Computed values

intermetallic VSn2 (Fddd, #70) by DFT-LDA → calculated band gap 0.00 eV
tungsten molybdenum sulfide WMoS4 (P-6m2, #187) by B3PW91 → calculated band gap 1.81 eV [expt.: WMoS4 (alloy, P63/mmc): band gap = 1.4 eV (photoluminescence at ambient conditions)]
cesium selenide Cs2Se3 (Cmc21, #36) by PBE0@PBE → calculated band gap 2.16 eV
Ba2NbSnO6 (P4/mmm), -1.5% biaxial strain in the (001) plane by DFT (PBE) → calculated band gap 0.00 eV
HfTlAlBi2 (P-4m2) by revPBE → calculated band gap 0.00 eV
Si4C3Ge (Amm2, #38), -1% uniaxial strain along [001] by r2SCAN meta-GGA → calculated band gap 0.00 eV
α-AlF3 (R-3c) by GW (G₀W₀@PBEsol) → calculated band gap 12.57 eV [expt.: band gap = 11.0 eV (approximate value)]
potassium silver chromium oxide K3AgCr2O8 (P-3m1, #164) by r2SCAN meta-GGA → calculated band gap 2.44 eV